Simulation summary

Within DFT-LDA, In$_{4}$AsP$_{3}$ in Pm$\bar{3}$m (uniaxial [110] strain of +1%) is found to have a calculated band gap of 0.00 eV.
Sn$_{2}$CGe in P6$_{3}$mc was studied in HSE06 hybrid DFT, where its calculated band gap equals 0.00 eV.
Within WC, La$_{3}$Ag in P4/mmm is found to have a calculated band gap of 0.00 eV.
MgLuScIn in F$\bar{4}$3m (in the MgLaScIn lattice) was studied in WC, where its calculated band gap equals 0.00 eV.
In experiments on Mg2GeO4 (spinel, Fd-3m), the optical gap is 5.1 eV (film, spectroscopic ellipsometry). Within WC, magnesium orthogermanate (Mg$_{2}$GeO$_{4}$) in Fd$\bar{3}$m is found to have a calculated band gap of 3.13 eV.
KAgSiF$_{6}$ in P312 was studied in HISS, where its calculated band gap equals 6.35 eV.
Within HSE06 hybrid DFT, In$_{2}$AlGaB$_{2}$N$_{6}$ in P1 (at 4.5 gigapascals) is found to have a calculated band gap of 2.91 eV.
Within HSE06 hybrid DFT, Ba$_{2}$SnGe in Amm2 is found to have a calculated band gap of 0.00 eV.
Within vdW-DF3-opt1, BeHgS2 in I-42d is found to have a calculated band gap of 1.43 eV.
Within HSE06+D3(BJ), Pt$_{3}$TeS$_{2}$Se$_{3}$ in Cm (uniaxial [010] strain of -2%) is found to have a calculated band gap of 0.00 eV.
When Sr2InTaO6 (P21/c) is measured, the band gap is 3.84 eV (powder, diffuse reflectance). Sr$_{2}$InTaO$_{6}$ in C2/m was studied in TPSSh, where its calculated band gap equals 5.11 eV.
Ti$_{2}$Sn in P$\bar{6}$2m was studied in DFT (PBEsol), where its calculated band gap equals 0.00 eV.
When BeO (wurtzite, P63mc) is measured, the band gap is 10.5 eV (approximate value). Within GW (G₀W₀@HSE06), beryllia (BeO) in I4/m is found to have a calculated band gap of 9.72 eV.
In the lab, unstrained Al2O3 (phase not stated) shows a band gap of 8.7 eV. aluminium oxide (Al$_{2}$O$_{3}$) in R3m (+2.4% biaxial strain in (10$\bar{1}$0), no Poisson relaxation) was studied in GLLB-SC, where its calculated band gap equals 6.94 eV.
Within HSE06 hybrid DFT, K$_{4}$ZnBiSb in R3m is found to have a calculated band gap of 1.20 eV.
Within HSE12s, Nb5Cu in P4/mmm is found to have a calculated band gap of 0.00 eV.
LaAuO$_{2}$ in R$\bar{3}$m was studied in QSGW, where its calculated band gap equals 4.77 eV.
MgZn$_{5}$CdSe$_{7}$ in Cm was studied in evGW0@r2SCAN, where its calculated band gap equals 2.54 eV.
Within DFT (PBEsol), Rb$_{3}$GaP$_{2}$O$_{8}$ in C2/m is found to have a calculated band gap of 4.17 eV.
AlTiZnGa in Pmmm was studied in HSE06 hybrid DFT, where its calculated band gap equals 0.00 eV.
Within HSE06 hybrid DFT, TaNb2W2Ru in Cmmm is found to have a calculated band gap of 0.00 eV.
Hf2SnS3Se3 in R3 was studied in DD-PBE0+SOC, where its calculated band gap equals 0.70 eV.
Within evGW0@r2SCAN, Cu$_{2}$NiSiO$_{4}$ in P2/m (+1.6% strain along [001], no Poisson relaxation) is found to have a calculated band gap of 2.64 eV.
Within HSE06 hybrid DFT, ScAgZnAl in F$\bar{4}$3m (+3% biaxial strain in (001), no Poisson relaxation) is found to have a calculated band gap of 0.00 eV.